hafnium zirconium nitride (Hf₆Zr₈N₁₉) (C2/m, #12) by DFT (r2SCAN) → net magnetic moment 0.00 μB per atom
copper indium hafnium sulfide (CuInHfS₃) (Cmcm, #63) by r²SCAN+rVV10 → net magnetic moment 0.00 μB per atom
YSF (P2₁3, #198) by r²SCAN+rVV10 → net magnetic moment 0.00 μB per atom
Rb8H3O (R-3m) by r²SCAN+rVV10 → net magnetic moment 0.00 μB per atom
hafnium manganese phosphide (HfMnP) (Pnma, #62) by DFT (r2SCAN) → net magnetic moment 0.69 μB per atom [lab value: saturation moment per atom 0.6667 μB (orthorhombic TiNiSi-type, 2 K, magnetometry)]
MgAl₆SiAs₈ (P4̄2₁m, #113) by DFT (r2SCAN) → net magnetic moment 0.00 μB per atom
Sc₃Se₃S (I4₁32, #214) by DFT (r2SCAN) → net magnetic moment 0.00 μB per atom
Na₂Si₂O₃Se₂ (P321, #150) by DFT (r2SCAN) → net magnetic moment 0.00 μB per atom
NiSi₅P₄ (I4̄, #82) by r²SCAN+rVV10 → net magnetic moment 0.00 μB per atom
tin telluride (SnTe₂) (Pa3̄, #205) by DFT (r2SCAN) → net magnetic moment 0.00 μB per atom
CsHf₆Si₆Sb₄Te₂ (Cmcm, #63) by r²SCAN+rVV10 → net magnetic moment 0.00 μB per atom
nickel tantalum tungsten oxide (Ni₄TaW₃O₁₆) (P2, #3) by DFT (r2SCAN) (remark: the magnetic order is undecided) → net magnetic moment 0.29 μB per atom
SrGeN₂ (I4̄2d, #122) by DFT-PBEsol → net magnetic moment 0.00 μB per atom
manganese aluminum boride (Mn₅AlB₄) (Pmmm, #47) by DFT (r2SCAN) → net magnetic moment 0.00 μB per atom
Ca3Au4Ga7 (Immm) by DFT (r2SCAN) → net magnetic moment 0.00 μB per atom
tungsten carbide (WC) (Pm3̄m, #221) by DFT (r2SCAN) → net magnetic moment 0.00 μB per atom
CuAs₁₁S₁₂Br₁₂ (P1, #1) by HSE06+D3 (remark: the magnetic order is undecided) → net magnetic moment 0.06 μB per atom
SrCu₂SiS₄ (I4̄2m, #121) by DFT (r2SCAN) → net magnetic moment 0.00 μB per atom
Be₂Ge₂AsP₃ (C2, #5) by DFT (r2SCAN) → net magnetic moment 0.00 μB per atom
niobium nickel silicide (Nb₂Ni₃Si) (P6₃/mmc, #194) by DFT-PBEsol → net magnetic moment 0.00 μB per atom
potassium niobium nitride (KNbN₂) (P4₁2₁2, #92) by DFT (r2SCAN) → net magnetic moment 0.00 μB per atom
AlTiTe₃Cl (Pm, #6) by r²SCAN+D4 → net magnetic moment 0.00 μB per atom
Cu₆MnHfSb₆F₄₂ (R3̄, #148) by r²SCANh (remark: the magnetic order is undecided) → net magnetic moment 0.09 μB per atom
Hf2ZrTaO3NS4 (P1) by DFT (r2SCAN) → net magnetic moment 0.00 μB per atom
ZnGe(BO3)2 (R-3) by DFT (r2SCAN) → net magnetic moment 0.00 μB per atom
SeO₂ (Pbcm, #57) by DFT (r2SCAN) → net magnetic moment 0.00 μB per atom
potassium lithium silicide (K₂₉Li₃Si₃₂) (R3̄, #148) by r²SCAN+rVV10 → net magnetic moment 0.00 μB per atom
BaCN2 (R3c) by DFT (r2SCAN) → net magnetic moment 0.00 μB per atom
cerium silicide (Ce₂Si₃) (Imm2, #44) by DFT (r2SCAN) → net magnetic moment 0.00 μB per atom
Cd₁₄AuScZr₂Ti₁₄O₄₈ (R3, #146) by DFT (r2SCAN) → net magnetic moment 0.00 μB per atom
yttrium iron oxide (Y₄Fe₂O₉) (P2₁/c, #14) by r²SCANh (remark: the magnetic order is undecided) → net magnetic moment 0.00 μB per atom
LiMgAl₂SbTe₃ (Cm, #8) by r²SCAN+rVV10 → net magnetic moment 0.00 μB per atom